Simulation summary

ordered CuIn0.5Ga0.5O2 [P-3m1], (0001) plane strained biaxially by +1.2% by MACE-MPA-0 (machine-learned potential) => volume 13.2 Å³/atom
SnPtSe4 [P21/m] by DFT-LDA => volume 22.5 Å³/atom
InP [P63/mmc] by GFN1-xTB (tight binding) => volume 20.6 Å³/atom; vs lab value: InP (F-43m): volume = 25.27 Å³/atom (diffraction)
Ga3PO7 [R3m], (0001) plane strained biaxially by +1% by GFN1-xTB (tight binding) => volume 12.0 Å³/atom; vs lab value: unstrained Ga3PO7 (R3m): volume = 10.98 Å³/atom (293 K, diffraction)
TlAlTe2 [I4/mcm] by r²SCAN => volume 32.0 Å³/atom
Sc2PBr [P4/mmm], at 8 GPa by GGA-PBE => volume 17.4 Å³/atom
B2 YZn by rSCAN => volume 22.6 Å³/atom; vs lab value: volume = 22.56 Å³/atom (diffraction)
ordered Cd0.25Zn0.75Se [P-43m] by GGA-PBEsol => volume 23.7 Å³/atom
Mg5Zn2O7 [R-3m] by GGA-PBEsol => volume 9.5 Å³/atom
TaVS5 [Pm], at 5 GPa by PET-OMat-S (machine-learned potential) => volume 19.4 Å³/atom
ordered Ga0.8Al0.2P [Imm2] by GGA-PBE => volume 20.9 Å³/atom
GaBNP [P-6m2] by DFT-LDA => volume 15.3 Å³/atom
ordered LiTa0.5Nb0.5O3 [Amm2] by PET-OMat-S (machine-learned potential) => volume 14.4 Å³/atom
FePt3 [P4/mmm], uniaxial [001] strain of +0.8% by GGA-PBEsol => volume 14.3 Å³/atom; vs lab value: unstrained FePt3 (Pm-3m): volume = 14.42 Å³/atom (diffraction)
SiC [P63/mmc] by GGA-PBE => volume 8.5 Å³/atom; vs lab value: SiC (R3m): volume = 10.36 Å³/atom (diffraction)
MgZn3O4 [Cm], +1% uniaxial strain along [001] by SevenNet-l3i5 (machine-learned potential) => volume 12.4 Å³/atom
ZrVC2 [R-3m] by WC => volume 10.7 Å³/atom
ordered Ta0.5Nb0.5N [Pmmn], at p = 5 GPa by GGA-PBE => volume 10.6 Å³/atom
NiCo5Pd2 [P3m1], (0001) plane strained biaxially by +1.5% by MACE-MPA-0 (machine-learned potential) => volume 12.5 Å³/atom
As4SeO [Pc], at 3 GPa by rev-vdW-DF2 => volume 19.0 Å³/atom
Ta4NbCr3C4 [Pm] by PET-OMat-S (machine-learned potential) => volume 12.5 Å³/atom
ZnCu [Pmma] by GGA-PBE => volume 13.0 Å³/atom; vs lab value: ZnCu (Pm-3m): volume = 12.77 Å³/atom (diffraction)
monoclinic Ba2BiTaO6, (100) plane strained biaxially by -1% by GGA-PBEsol => volume 15.5 Å³/atom
Gd2Au2GaP [P-6m2], at p = 8 GPa by PET-OMat-S (machine-learned potential) => volume 19.7 Å³/atom
LiHfZr2 [Pmm2], uniaxial [001] strain of -1.5% by GGA-PBEsol => volume 20.8 Å³/atom
K2Se3 [Pnma] by DFT-LDA => volume 27.5 Å³/atom; vs lab value: K2Se3 (Cmc21): volume = 30.89 Å³/atom (diffraction)
In3GaN3As [P3m1], (11-20) plane strained biaxially by -1% by GGA-PBE => volume 17.6 Å³/atom
ZrSi4C5 [P3m1] by PET-MAD-S 1.6 (machine-learned potential) => volume 11.5 Å³/atom
Fe3NiB4 [Pm], (010) plane strained biaxially by +1.6% by PET-OMat-S (machine-learned potential) => volume 8.1 Å³/atom
Hf2ZrSnO8 [P1], +1.6% uniaxial strain along [001] by vdW-DF-C09 => volume 11.8 Å³/atom
Pb4S3Se [Pmmm], -1.2% biaxial strain in the (001) plane by GGA-PBEsol => volume 26.0 Å³/atom
InGaAsSb [Pmm2], +1.2% uniaxial strain along [100] by GGA-PBE => volume 30.0 Å³/atom